According to LDA, the (100) surface plane of BaSr2Pd2 (Cmc21, No. 36) (film thickness 8.9 Å) has a theoretical band gap of 0.00 eV.
At the HSE06 level, CaFeNiAs2 (I-4m2, No. 119) (remark: not the ground state) shows a theoretical band gap of 0.00 eV.
At the HSE06 level, InAlO3 (R3c, No. 161) shows a theoretical band gap of 4.21 eV.
According to SCAN+rVV10, a 2D slab of AgCrO3F (C2/m, No. 12) (2 monolayers) has a theoretical band gap of 2.03 eV.
According to HISS, the (10-10) surface plane of YAuO2 (R-3m, No. 166) (film thickness 10.2 Å) has a theoretical band gap of 0.00 eV.
According to LDA, the (010) surface plane of VNiGe (P21/m, No. 11) (film thickness 4.0 Å) has a theoretical band gap of 0.00 eV.
According to PBEsol, Zr3ScCo8Al4 (Pm-3m, No. 221) has a theoretical band gap of 0.00 eV.
According to HSE06, a slab model of the (110) surface of Y2ZnIn (thickness ≈ 10 Å, Al substituted for the outermost In) has a theoretical band gap of 0.00 eV.
According to PBEsol, the (110) surface of PdCu4Zn5 (P4/mmm) (6.3 Å film) has a theoretical band gap of 0.00 eV.
According to GAM, the (001) surface of ScNiAl2 (Cmcm) (13.3 Å film) has a theoretical band gap of 0.00 eV.
According to HSE06, the (10-11) surface plane of V2Ru (P-3m1, No. 164) (film thickness 10.7 Å) has a theoretical band gap of 0.00 eV.
At the HISS level, the (010) surface plane of BiSb3Te6 (P21/m, No. 11) (film thickness 8.5 Å) shows a theoretical band gap of 1.09 eV. In the lab, bulk BiSb3Te6 (alloy, R-3m) shows a band gap of 0.17 eV (FTIR absorption edge).
According to HSE06, a slab model of the (100) surface of CaAu2GaAl (thickness ≈ 8 Å, In substituted for the outermost Al) has a theoretical band gap of 0.00 eV.
At the HSE06+D3 level, a 2D slab of ZrGeSeTe3 (Cmc21, No. 36) (layer number N = 1) shows a theoretical band gap of 1.57 eV.
According to r2SCAN+D3(BJ), the (100) surface of In4GaAs2Sb3 (I-4m2) (4.4 Å film) has a theoretical band gap of 0.62 eV.
According to HSE06, InGa3AlP3As2 (C222, No. 21) has a theoretical band gap of 2.01 eV.
According to r2SCAN+SOC, the (010) surface plane of Nb3Ru (Immm, No. 71) (film thickness 9.0 Å) has a theoretical band gap of 0.00 eV.
According to SCAN+rVV10, Pb4MgS3Se2 (I4mm, No. 107) has a theoretical band gap of 0.98 eV.
According to WC, Rh4BiP3S4 (R3, No. 146) has a theoretical band gap of 0.95 eV.
At the HSE06 level, the (110) surface plane of HfZr4C5 (I4/mmm, No. 139) (film thickness 4.7 Å) shows a theoretical band gap of 0.00 eV.
At the N12-SX level, the (110) surface plane of NbIrCuAl (F-43m, No. 216) (film thickness 4.3 Å) shows a theoretical band gap of 0.00 eV.
According to HISS, the (110) surface of HfV2O6 (C2/m) (6.5 Å film) has a theoretical band gap of 3.72 eV.
At the HSE06 level, HfTiS4 (P21, No. 4) shows a theoretical band gap of 1.12 eV.
According to HSE06, a slab model of the (010) surface of LiFePb2O6 (~8 Å thick, indexed on the ordered crystal's axes, outermost Pb replaced by Sn) has a theoretical band gap of 0.46 eV.
According to HSE06, SrIrCuZn (R3m, No. 160) has a theoretical band gap of 0.00 eV.
According to PBEsol, TiWP2 (P-3m1, No. 164) has a theoretical band gap of 0.00 eV.
At the HSE06 level, CdGeAs2 (cadmium germanium arsenide) (Fdd2, No. 43) shows a theoretical band gap of 0.49 eV. As measured, CdGeAs2 (I-42d) has a band gap of 0.56 eV (295 K, infrared transmission).
According to PBEsol+SOC, GdCuGa3 (I4mm, No. 107) has a theoretical band gap of 0.00 eV.
At the MS-B86bl level, ZrVAg (P4/nmm, No. 129) shows a theoretical band gap of 0.00 eV.
According to HSE06, Sr4HfTiO8 (Cmmm, No. 65) has a theoretical band gap of 4.16 eV.
At the r²SCAN level, the (10-10) surface plane of Cs4BeP2 (R-3m, No. 166) (film thickness 5.2 Å) shows a theoretical band gap of 0.22 eV.
According to HSEsol, ScPt5Sb (P4/mmm, No. 123) has a theoretical band gap of 0.00 eV.